DFT results

At the hybrid DFT (HSE06) level, a MgInBr3(010) slab (#62) (thickness t = 7.8 Å) shows a computed minimum direct energy gap of 4.060 eV.
According to hybrid DFT (HSE06), the (100) surface of Ga3Al2As2Sb3 (I-4m2) (8.4 Å film) (remark: doubtful: the cells may differ in a second way, such as a distortion that only some of them made, so their differences needn't come from the stated change) has a computed minimum direct energy gap of 1.286 eV.
According to DFT (PBEsol), the (11-20) surface of LiBa2CuP2 (P-6m2) (6.4 Å film) has a computed minimum direct energy gap of 0.446 eV.
According to hybrid DFT (HSE06), an Ag2CdSiSe2Te2(110) slab (#42) (thickness t = 9.1 Å) has a computed minimum direct energy gap of 1.885 eV.
At the hybrid DFT (HSE06) level, an InAl2NP2(100) slab (#119) (thickness t = 5.6 Å) shows a computed minimum direct energy gap of 0.878 eV.
At the r2SCAN+D3(BJ) level, HBiSe2O6 (#36) (remark: doubtful: this method may have relaxed the cell to another structure than the given one) shows a computed minimum direct energy gap of 4.367 eV.
According to hybrid DFT (HSE06), the (11-20) surface of SrAlSiH (P3m1) (12.6 Å film) has a computed minimum direct energy gap of 1.540 eV.
According to HISS, the (100) surface of PbSbO2I (Cmcm) (11.5 Å film) has a computed minimum direct energy gap of 2.699 eV. In experiments on bulk PbSbO2I (alloy, I4/mmm), the band gap is 2.48 eV (UV/Vis diffuse reflectance).
At the DFT (PBEsol) level, Ga4Se3Te3 (#8) shows a computed minimum direct energy gap of 0.649 eV.
At the SCAN level, a freestanding sheet of 2H-MoSSe (#186) (1 ML) shows a computed minimum direct energy gap of 1.678 eV.
At the HSE06@PBE level, the (110) surface of ZnTe (F-43m) (8.6 Å film) shows a computed minimum direct energy gap of 2.642 eV. In the lab, bulk ZnTe (F-43m) shows a band gap of 2.26 eV.
According to HISS, the (010) surface of PtGeTe (Pca21) (18.9 Å film) has a computed minimum direct energy gap of 0.888 eV.
According to HSE12s, a film with its surfaces parallel to the (010) planes of CaO3 (ca. 9 Å thick, outermost oxygen exchanged for selenium) has a computed minimum direct energy gap of 3.118 eV.
At the hybrid DFT (HSE06) level, AuCuF6 (P21/c) shows a computed minimum direct energy gap of 0.699 eV.
According to r2SCAN+D3(BJ), Mg2NF (I41/amd) has a computed minimum direct energy gap of 2.996 eV.
At the r2SCAN+rVV10 level, a freestanding sheet of NiO2 (#186) (3 monolayers) shows a computed minimum direct energy gap of 1.679 eV.
At the HISS+SOC level, a SrIn2SnO6(11-20) slab (#148) (thickness t = 8.3 Å) shows a computed minimum direct energy gap of 4.050 eV.
At the vdW-DF3-opt1 level, the (100) surface of AgGaS2 (Pmn21) (7.8 Å film) shows a computed minimum direct energy gap of 1.606 eV. In experiments on bulk AgGaS2 (chalcopyrite, I-42d), the band gap is 2.7 eV (298 K).
According to GW (G₀W₀@r2SCAN), the (110) surface of SrSiAs2 (I-42d) (7.5 Å film) has a computed minimum direct energy gap of 2.632 eV.
According to hybrid DFT (HSE06), a Rb2CaCl2I2(100) slab (#139) (thickness t = 13.3 Å) has a computed minimum direct energy gap of 4.641 eV.
At the HSEsol level, the (100) surface of Cd2ZnSeTe2 (I-4m2) (8.8 Å film) shows a computed minimum direct energy gap of 2.095 eV.
According to hybrid DFT (HSE06), KHBr2 (#140) has a computed minimum direct energy gap of 5.544 eV and a hole effective mass (harmonic mean over directions) of 1.093 m_0.
According to HSE06+D3(BJ), a freestanding sheet of Hf2Zr2S7Se (#8) (1 ML) has a computed minimum direct energy gap of 1.803 eV.
According to r2SCAN+rVV10, Cu2ZnSiSSe3 (#8) has a computed minimum direct energy gap of 1.032 eV.